We ran GGA-PBE on NdCoGa (space group Pnma) and found that its formation energy is -0.41 eV/atom.

When Sn5STe4 (space group I4/mmm) (-0.5% biaxial strain in the (001) plane) is calculated with PET-OMAD-S (machine-learned potential), the energy relative to the unstrained cell is 0.620 meV/atom and the mean in-plane stress, positive in tension is -0.667 GPa.

When GeS (space group P63/mmc) is calculated with PET-MAD-S 1.6 (machine-learned potential), the energy relative to the rocksalt structure is 53.04 meV/atom.

We ran GFN1-xTB (tight binding) on SnSi5 (space group I-4m2) (remark: without LO-TO splitting) and found that its highest zone-center phonon frequency is 455 cm-1.

We ran GGA-PBE on ordered SnS0.25Se0.25Te0.5 (space group P2/m) (+3% biaxial strain in the (001) plane) and found that its energy relative to the unstrained cell is 9.470 meV/atom and its mean in-plane stress, positive in tension is 1.812 GPa.

When SnGeSi (space group P3m1) is calculated with GGA-PBE (remark: doubtful), the density of states within about 0.2 eV of the Fermi level is 0.064 states/eV per atom.

We ran r2SCAN meta-GGA on Ta4C3Si (space group P63/mmc) and found that its formation energy is -0.66 eV/atom.

We ran GGA-PBEsol on ZnTi3 (space group Pmm2) and found that its volume is 15.8 Å³/atom.

When GaAuSr2O4 (space group P4/mmm) (on the lattice of Ca2AuGaO4) is calculated with GGA-PBE, the density of states within about 0.2 eV of the Fermi level is 0.145 states/eV per atom.

When In2Sc5N7 (space group R-3m) is calculated with PET-OMat-S (machine-learned potential), the formation energy is -1.31 eV/atom.

We ran GGA-PBEsol on ordered Rb0.4K0.6Cl (space group C2/m) (+2.4% biaxial strain in the (010) plane) and found that its volume is 28.0 Å³/atom.

When 14H-SiC (+0.5% biaxial strain in the (10-10) plane) is calculated with Vashishta (force field), the energy relative to the unstrained cell is 0.739 meV/atom and the mean in-plane stress, positive in tension is 2.278 GPa.

We ran DFT-LDA on VSSe (space group P3m1) (remark: doubtful) and found that its density of states within about 0.2 eV of the Fermi level is 0.770 states/eV per atom and its largest spin moment on one atom is 0.062 μB.

We ran GGA-PBE on BiAuS4 (space group P2/m) (remark: doubtful: it includes the strain energy of another functional's geometry) and found that its formation energy is -0.05 eV/atom.

We ran GGA-PBEsol on PbGe4S5 (space group I4/mmm) (on the lattice of PbSn4S5) (remark: doubtful: the gap is so narrow that the bands may be inverted) and found that its mean electron effective mass is 0.22 m_e.

When nevskite (BiSe) (-1.5% biaxial strain in the (0001) plane) is calculated with PBE+D3(BJ), the strain normal to the (0001) plane is 1.891 %.

When AuCdP3 (space group C2/m) (-3% biaxial strain in the (010) plane) is calculated with GGA-PBEsol, the calculated band gap is 0.00 eV.

We ran PBE+U on FeVF6 (space group P42/mcm) and found that its largest spin moment on one atom is 4.420 μB.

When Mo2V2O11 (space group R-3m) is calculated with MACE-MPA-0+D3(BJ) (machine-learned potential), the bulk modulus is 46 GPa.

We ran PET-OMAD-S+D3(BJ) (machine-learned potential) on SnCdS2 (space group R3m) (+1.5% uniaxial strain along [1-100]) and found that its volume is 24.9 Å³/atom.

When Sn2Ni2CuAu3 (space group Amm2) (-2.4% uniaxial strain along [100]) is calculated with GGA-PBEsol, the longest distance from Sn to its first shell of neighbours is 2.917 Å and the mean transverse strain is 1.259 %.

We ran r2SCAN meta-GGA on HfZrC2 (space group R-3m) (on the lattice of HfTiC2) and found that its density of states within about 0.2 eV of the Fermi level is 0.123 states/eV per atom.

When ordered Hf0.5Zr0.5O2 (space group Pc) (-0.5% biaxial strain in the (001) plane) is calculated with GGA-PBEsol, the calculated band gap is 3.94 eV.

When TaZrPb2O6 (space group P4/mmm) (at 8 GPa) is calculated with MACE-MPA-0 (machine-learned potential), the volume is 13.6 Å³/atom.

We ran GLLB-SC on Ta2LiAgO6 (space group Cmmm) (at 6 GPa) and found that its calculated band gap is 3.79 eV.

When cubic TiSrO3 is calculated with PBE0, the calculated band gap is 4.01 eV. In the lab, TiSrO3 (Pm-3m) shows a band gap of 3.2 eV (298 K).

When stannite Cu2MnSnS4 (space group I-42m) is calculated with SevenNet-0 (machine-learned potential), the volume is 20.6 Å³/atom.

We ran PET-OMat-S (machine-learned potential) on NaNCO (space group R3m) (+0.8% uniaxial strain along [0001]) and found that its volume is 14.8 Å³/atom. Measurements on unstrained NaNCO (R3m) find a volume of 13.93 Å³/atom (diffraction).

When NiCo3Fe4 (space group Im-3m) (+1% uniaxial strain along [111]) is calculated with GGA-PBE, the volume is 11.5 Å³/atom.

We ran GGA-PBE on a 2D sheet of VS2 (remark: without LO-TO splitting) and found that its highest zone-center phonon frequency is 427 cm-1.

When HfZrN2 (space group P4/mmm) is calculated with rev-vdW-DF2, the volume is 11.8 Å³/atom.

When Al4Ba (space group I4/mmm) (at 2 GPa) is calculated with r2SCAN meta-GGA, the lattice constant a is 4.510 Å, the lattice constant c is 11.20 Å, the density is 3.575 g/cm³, the mean distance to the nearest neighbour is 2.834 Å, the shortest distance from Ba to its first shell of neighbours is 3.456 Å and the longest distance from Ba to its first shell of neighbours is 3.595 Å. As measured, Al4Ba (I4/mmm) at ambient pressure has a density of 3.54 g/cm³ (X-ray density). As measured, Al4Ba (body-centred tetragonal Al4Ba type, I4/mmm) at ambient pressure has a = 4.566, c = 11.278 Å.